| compound | symmetry | system | measured | functional | remark | result |
|---|---|---|---|---|---|---|
| CoZn3 | I4/mmm, no. 139 | - | - | PBEsol+DMFT | - | theoretical electronic band gap 0.00 eV |
| Cr4Ga | I4/m, no. 87 | at the lattice parameters of Fe4Ga | - | N12 | - | electronic density of states near the Fermi level (within about 0.2 eV) 1.203 states/eV per atom |
| Bi2Se | P-3m1, no. 164 | applied [11-20]–[1-100] shear of +1.5% | - | HSE03 | - | theoretical electronic band gap 0.00 eV |
| Cu4S6SeTe | P1, no. 1 | - | - | LDA | - | theoretical electronic band gap 0.60 eV |
| CdMgPbS4Sn | I-4, no. 82 | - | - | CAM-B3LYP | - | theoretical electronic band gap 3.99 eV |
| YZn2Al | P63/mmc | - | - | PBEsol | - | formation energy from the elements -0.38 eV per atom |
| C31H19N3 | Cc, no. 9 | at 4.5 GPa | - | rVV10 | - | theoretical smallest valence-to-conduction band gap at the same k-point 1.984 eV |
| Ba2O6SbTl | Fm-3m, no. 225 | under biaxial strain of -1.5% in the (001) plane | - | r2SCANh | - | theoretical smallest valence-to-conduction band gap at the same k-point 1.233 eV |
| Ag2CdSSiTe3 | Cm, no. 8 | - | - | PET-MAD-S 1.6 (machine-learned potential) | - | average volume per atom 29.0 Å^3/atom |
| CaFeOS | Cmc21 | on the lattice of CaCoOS | - | HSE06 | - | net magnetic moment μ 0.00 μ_B/atom |
| fluorite-type AmO2 | - | under biaxial strain of +2.25% in the (001) plane | - | PBEsol | without LO-TO splitting | maximum zone-center phonon frequency (no LO-TO splitting) 451 cm^-1 |
| FeNb4Ta3 | P4/mmm, no. 123 | spin-polarized, FM | - | WC | - | theoretical electronic band gap 0.00 eV |
| CuFeIr6 | P4/mmm, no. 123 | uniaxially strained by -1.2% along [110] | - | LAK | - | net magnetic moment μ 0.72 μ_B/atom |
| IrPdSi2 | P4mm, no. 99 | - | - | LDA | - | theoretical electronic band gap 0.00 eV |
| Ni3Sn | Pmmn, no. 59 | - | Ni3Sn (Fm-3m): volume = 13.37 Å³/atom (diffraction) | MACE-MPA-0 (machine-learned potential) | - | average volume per atom 12.9 Å^3/atom |
| delafossite LaCuO2 | R-3m | -0.8% biaxial strain in the (10-10) plane | - | PBEsol | - | E_strained − E_unstrained 1.529 meV atom⁻¹; average of the two in-plane principal stresses (tension taken as positive) -1.594 GPa |